First-principles data

Calculations on the (110) orthorhombic TiGeSi surface (space group F222) (t_film = 4.2 Å) with DFT-LDA yield a work function of 3.9 eV.
With GGA-PBE, we obtain for a (001) thin film of InTe (about 9 Å thick, with zinc in place of the outermost indium) a density of states N(E) averaged over approximately EF ± 0.2 eV of 0.337 states/eV per atom.
As measured, bulk AgRhO2 (R-3m) has a band gap of 1.7 eV (powder, diffuse reflectance). Calculations on the (11-20) delafossite AgRhO2 surface (space group R-3m) (t_film = 6.2 Å) with HSE06 hybrid DFT yield a theoretical VBM–CBM gap of 1.3 eV.
With GGA-PBEsol, we obtain for the (10-10) surface of α-Zr (space group P63/mmc) (11.0 Å film) a density of states N(E) averaged over approximately EF ± 0.2 eV of 1.365 states/eV per atom.
With PET-OMat-S+D3(BJ) (machine-learned potential), we obtain for a tin substitutional on antimony (Sn_Sb) (site 2 of 2) in a sheet of ordered Sb2S1.5Te1.5 (substituted fraction x = 1/8) an energy of substitution of -0.4 eV.
With GGA-PBEsol, we obtain for KAlTe2 (space group I4/mcm) a formation energy per atom of -0.8 eV atom⁻¹.
Calculations on the (110) cubic MnS surface (space group Fm-3m) (t_film = 10.1 Å) with GGA-PBEsol yield a work function of 4.1 eV.
In the lab, CuInS2 (I-42d) shows an ionisation energy of 5.05 eV. Calculations on the (110) surface of chalcopyrite CuInS2 (space group I-42d) (5.9 Å film) with GGA-PBE yield an ionisation energy of 5.2 eV.
Calculations on the (0001) β-Ge3N4 surface (t_film = 4.6 Å) with DFT-LDA yield a theoretical VBM–CBM gap of 0.4 eV.
Calculations on Ge with GGA-PBE yield a density of states N(E) averaged over approximately EF ± 0.4 eV of 0.035 states/eV per atom.
Calculations on a chlorine substitutional on sulfur (Cl_S) (next to 1 Nb and 2 W) in a sheet of NbW2S6 (substituted fraction x = 1/30) with PET-MAD-S 1.6 (machine-learned potential) yield an energy of substitution of -0.1 eV.
Experiment gives bulk CoFe (phase not stated) a band gap of 0 eV (metallic, no gap). With PW91, we obtain for the (100) monoclinic CoFe surface (space group C2/m) (t_film = 8.5 Å) a theoretical VBM–CBM gap of 0.0 eV.